First-principles data

At the LAK level, an orthorhombic Hg2SeTe(100) slab (space group Pmn21) (9.0 Å thick film) shows a theoretical lowest direct band-gap energy E_dir of 0.921 eV.
Experiment gives TeO2 (P41212) a smallest direct gap of 3.79 eV (alpha-TeO2 (paratellurite), powder, diffuse reflectance spectroscopy). At the HSE03 level, alpha-tellurium(IV) oxide shows a theoretical lowest direct band-gap energy E_dir of 3.955 eV.
At the hybrid DFT (HSE06) level, the (10-10) surface of Sc2Te3 (space group R-3) (8.1 Å film) shows a theoretical lowest direct band-gap energy E_dir of 1.153 eV.
According to hybrid DFT (HSE06), rhombohedral AuAlS2 (space group R-3m) has a theoretical lowest direct band-gap energy E_dir of 3.043 eV.
According to HSE06+D3, a two-dimensional crystal of monoclinic Hf4ZrS8Te2 (space group C2/m) (1-layer slab) has a theoretical lowest direct band-gap energy E_dir of 0.790 eV.
According to DFT (LDA), tetragonal BeCN2 (space group I-42d) has a theoretical lowest direct band-gap energy E_dir of 4.456 eV.
At the r2SCAN+rVV10 level, β-strontium carbodiimide (space group R-3m) shows a theoretical lowest direct band-gap energy E_dir of 4.429 eV.
At the HSEsol level, a monoclinic BeHg4Te5(010) slab (space group Cm) (6.7 Å thick film) shows a theoretical lowest direct band-gap energy E_dir of 1.583 eV.